Zr2Pt2In (space group P42/mnm, tetragonal) was studied in r²SCAN, where its atomic volume equals 19.4 Å³/atom. MgCrN2 (space group I-42d, tetragonal) was studied in GGA-PBE, where its atomic volume equals 11.8 Å³/atom. Ta4C2N (space group R-3m) was studied in r²SCAN, where its atomic volume equals 12.2 Å³/atom. Within r²SCAN, PaIn3 (space group Pm-3m, cubic) is found to have an atomic volume of 25.1 Å³/atom. Sb2O3 (space group R-3m, rhombohedral) was studied in GGA-PBE, where its atomic volume equals 20.9 Å³/atom. Experimentally, Sb2O3 (Fd-3m) has a volume of 17.34 Å³/atom (diffraction). Within r²SCAN, Cr2NiB2 (space group Immm, orthorhombic) (no spin) is found to have an atomic volume of 8.7 Å³/atom. YAl2As (space group P4/mmm, tetragonal) was studied in r²SCAN, where its atomic volume equals 20.1 Å³/atom. KNaS (space group P-43m) was studied in HSEsol, where its atomic volume equals 27.5 Å³/atom.